Calculated properties

With r2SCAN+rVV10, we obtain for GeSi9 (R3m) (+3% biaxial strain in the (0001) plane, other dimensions held) a calculated direct gap Eg,dir of 1.149 eV.
Calculations on CuPt-ordered GaAlAs2 with PBE+D3(BJ) yield a calculated direct gap Eg,dir of 0.666 eV.
Calculations on Ge9Si (I-4m2) with r2SCAN yield a calculated direct gap Eg,dir of 0.653 eV.
Measurements on MgCu2SnS4 (I-4) find a band gap of 1.55 eV (film, optical absorption). Calculations on kesterite-type MgCu2SnS4 (ε_[001] = +1.5%, uniaxial) with GLLB-SC yield a calculated direct gap Eg,dir of 1.480 eV.
With HSE06, we obtain for Mg2HfTiO6 (Pmm2) a calculated direct gap Eg,dir of 4.539 eV.
Experiment gives unstrained TiO2 (rutile, P42/mnm) a smallest direct gap of 3.2 eV. With GW (G₀W₀@PBE), we obtain for rutile TiO2 (P42/mnm) (+3% uniaxial strain along [110]) a calculated direct gap Eg,dir of 3.301 eV.
In experiments on HfS3 (monoclinic ZrSe3-type, P21/m), the smallest direct gap is 2.3 eV (nanostructure, UV-vis-NIR absorption). Calculations on HfS3 (P21/m) (+4.5% biaxial strain in the (001) plane) with LDA yield a calculated direct gap Eg,dir of 1.041 eV.
With r2SCAN+rVV10, we obtain for SiGe (R3m) (ε_biax = +2.4% in the (0001) plane, all other strains zero) a calculated direct gap Eg,dir of 0.595 eV.
With PBEsol, we obtain for a sheet of MoTe2 (+4.8% uniaxial strain along a shortest lattice vector, other dimensions held) a calculated direct gap Eg,dir of 0.987 eV.
With GW (G₀W₀@PBE), we obtain for Sn2S3Se (P3m1) a calculated direct gap Eg,dir of 1.649 eV.
As measured, In0.5Ga1.5O3 (alloy, monoclinic beta-Ga2O3 type (dominant), C2/m) has a band gap of 4.55 eV (film). Calculations on InGa3O6 (Cm) (+2.25% uniaxial strain along [010], other dimensions held) with PBE yield a calculated direct gap Eg,dir of 1.459 eV.
Calculations on MgZnSi2N4 (P21) (ε_[100] = +0.8%, uniaxial) with PBEsol yield a calculated direct gap Eg,dir of 3.953 eV.
Calculations on a freestanding sheet of MoSeTe with HSE06 yield a calculated direct gap Eg,dir of 1.918 eV.
Calculations on Al4SbAs3 (P3m1) (lattice fixed to that of Ga4SbAs3) with PBE0 yield a calculated direct gap Eg,dir of 2.075 eV.
Calculations on Mg7SeSTe5 (Cm) with SCAN yield a calculated direct gap Eg,dir of 2.656 eV.
Calculations on PbCaTi2O6 (P4/mmm) (at 8 GPa) with PBEsol yield a calculated direct gap Eg,dir of 2.177 eV.
Measurements on unstrained MgAl2S4 (Pnma) find a band gap of 4.14 eV (single crystal, 300 K, optical energy gap). With HSE06@PBE, we obtain for MgAl2S4 (Pnma) (+1.5% biaxial strain in the (010) plane) a calculated direct gap Eg,dir of 3.953 eV.
In experiments on GaLaO3 (orthorhombic perovskite, Pnma), the band gap is 4.4 eV. Calculations on rhombohedral GaLaO3 (R-3c) with revPBE yield a calculated direct gap Eg,dir of 3.521 eV.
With LDA, we obtain for Mo2SSe2Te (Pm) (ε_[010] = -1%, uniaxial) a calculated direct gap Eg,dir of 0.951 eV.
With GLLB-SC, we obtain for CsTlF3 (Fm-3m) a calculated direct gap Eg,dir of 3.856 eV.
Calculations on RbLiNb2O6 (R32) with HSE06@PBE yield a calculated direct gap Eg,dir of 3.631 eV.
With PBE, we obtain for V2MnCoAs2 (R3m) ((11-20)-plane biaxial strain: -1.5%) a calculated direct gap Eg,dir of 0.154 eV.
Calculations on Pb2ZrSnO6 (Amm2) (P = 3 GPa) with r2SCAN yield a calculated direct gap Eg,dir of 3.130 eV.
With r2SCAN+D3(BJ), we obtain for BAlAsSb (R3m) a calculated direct gap Eg,dir of 1.511 eV.